We ran BEEF-vdW, with its ensemble's spread on YNiAl2 [Cmcm] and found that its E_form is -0.6 eV per atom. Experimentally, TbVO4 (I41/amd) has a volume of 13.44 Å³/atom (diffraction). We ran PBE+D3 on zircon-type terbium orthovanadate and found that its V/N is 14 A^3/atom. When Sr2Si5N8 [Pmn21] is calculated with r2SCAN0, the E_form is -1.4 eV per atom. In the lab, GaCl3 (C2/m) shows a formation enthalpy of -525 kJ/mol, or -1.36 eV/atom (298 K, thermochemical tables). We ran SCAN on gallium chloride (GaCl3) [C2/m] and found that its E_form is -1.3 eV per atom. When CuFeSe2 [P-42m] is calculated with r2SCAN0, the E_form is -0.6 eV per atom. When Ba2ZnSi2O7 [C2/c] is calculated with r2SCAN+rVV10, the unit cell dimension a is 8.408 Å, the unit-cell parameter b is 10.680 Å, the cell parameter along the c axis is 8.419 Å and the β is 111.27 °. When CdSiP2 (I-42d) is measured, the bulk modulus is 97 GPa (chalcopyrite). We ran revPBE+D3 on cadmium silicon diphosphide chalcopyrite and found that its K0 is 86 GPa. In the lab, LaGaO3 (Pnma) shows a volume of 11.78 Å³/atom (diffraction). When orthorhombic perovskite lanthanum gallium oxide is calculated with optB86b-vdW, the V/N is 12 A^3/atom. When Fe3Al2Si4 [Cmcm] is calculated with revPBE+D3, the site-resolved spin magnetic moment of Fe is 0.00 Bohr magnetons. We ran rVV10 on Na2ZnGe2Se6 [I4/mcm] and found that its E_form is -0.6 eV per atom. In experiments on GdAs (Fm-3m), a = 5.86 Å (NaCl structure). When GdAs [Fm-3m] is calculated with r2SCAN+D3, the unit cell dimension a is 5.852 Å. As measured, CoP3 (Im-3) has a formation enthalpy of -65 kcal/mol (298 K). When skutterudite cobalt triphosphide is calculated with rVV10, the E_form is -0.4 eV per atom. Experimentally, GeO2 (P3121) has a formation enthalpy of -552.3 kJ/mol (hexagonal, 298 K). When alpha-quartz GeO2 [P3121] is calculated with PBE+D3, the E_form is -1.6 eV per atom. As measured, Cd12Ge17B8O58 (P-4) has a = 14.928, c = 4.697 Å (293 K, diffraction). We ran r2SCAN+D3 on Cd12Ge17B8O58 [P-4] and found that its unit cell dimension a is 14.920 Å and its cell parameter along the c axis is 4.692 Å. Experimentally, SrMgSnSe4 (Fdd2) has a = 21.76, b = 21.858, c = 13.406 Å (293 K, diffraction, on the paper's own axes). We ran MS2 on SrMgSnSe4 [Fdd2] and found that its unit cell dimension a is 21.837 Å, its unit-cell parameter b is 22.079 Å and its cell parameter along the c axis is 13.463 Å. Experimentally, BaSn2S5 (orthorhombic) has a band gap of 2.35 eV (single crystal, approximate value). We ran HSE on BaSn2S5 [Pccn] and found that its theoretical bandgap energy is 2.6 eV. As measured, CaMg(CO3)2 (R-3) has a static permittivity of 6.8 (dolomite, at GHz frequency). When dolomite calcium magnesium dicarbonate [R-3] is calculated with HSE, the static relative permittivity is 7. We ran r²SCAN on CuHg(SeO3)2 [P21/c] and found that its unit cell dimension a is 7.568 Å, its unit-cell parameter b is 10.494 Å, its cell parameter along the c axis is 7.494 Å and its β is 94.72 °. When bismuth iron molybdate (Bi3FeMo2O12) [C2/c] is calculated with PBE0 (remark: of the electrons alone, at long wavelengths), the index of refraction (n) is 2.21 and the Δn is 0.0965. In experiments on GdAl2 (Fd-3m), the saturation moment per atom is 2.37 μB (MgCu2 type, single crystal, 4.2 K, induction magnetometry). We ran vdW-DF-cx on MgCu2-type GdAl2 and found that its magnetization M is 2.5 μB/atom. In the lab, NbCr2 (Fd-3m) shows a volume of 14.13 Å³/atom (diffraction). When C15 NbCr2 is calculated with HSE, the V/N is 14 A^3/atom. When BaO2 (I4/mmm) is measured, the volume is 16.33 Å³/atom (diffraction). We ran HSE on CaC2-type barium dioxide and found that its V/N is 17 A^3/atom. As measured, BaCuB2O5 (C2) has a static permittivity of 7.3 (ceramic, microwave frequency). When BaCuB2O5 [C2] is calculated with LDA, the static relative permittivity is 9. Measurements on PbS (Fm-3m) find a band gap of 0.4 eV (galena). We ran mTASK on B1 lead monosulfide (lattice parameters and atomic positions from r2SCAN+rVV10) and found that its theoretical bandgap energy is 1.6 eV. In experiments on ThO2 (Fm-3m), the volume is 14.57 Å³/atom (diffraction). We ran GGA-PBEsol on fluorite thorium(IV) oxide and found that its V/N is 14 A^3/atom. When BaRuO3 (R-3m) is measured, the volume is 13.78 Å³/atom (diffraction). We ran LAK on nine-layer rhombohedral barium ruthenium trioxide and found that its V/N is 14 A^3/atom. Experimentally, Bi3(TeO6)(BO3) (P63) has a = 8.751, c = 5.898 Å (293 K, diffraction). When Bi3(TeO6)(BO3) [P63] is calculated with optB88-vdW, the unit cell dimension a is 8.879 Å and the cell parameter along the c axis is 5.822 Å. When Ba2HgS5 (Pnma) is measured, the volume is 27.67 Å³/atom (293 K, diffraction). We ran B3LYP on Ba2HgS5 [Pnma] and found that its V/N is 30 A^3/atom. When H4B2O4 (phase not stated) is measured, the formation enthalpy is -335.6 kcal/mol (single crystal, 298 K, reaction calorimetry). When H4B2O4 [P21/c] is calculated with GGA-PBE (remark: it relaxed far from the starting structure), the E_form is -1.4 eV per atom. In experiments on Pt5Se4 (P21/c), the volume is 18.35 Å³/atom (diffraction). We ran HSEsol on luberoite (Pt5Se4) and found that its V/N is 18 A^3/atom. We ran r2SCAN+rVV10 on fluorite europous fluoride and found that its magnetization M is 2.3 μB/atom. As measured, EuIn2As2 (P63/mmc) has a saturation moment per atom of 1.38 μB (single crystal, in a saturating field, 2 K, magnetization isotherm). We ran revPBE+D3 on EuIn2As2 [P63/mmc] and found that its magnetization M is 1.4 μB/atom.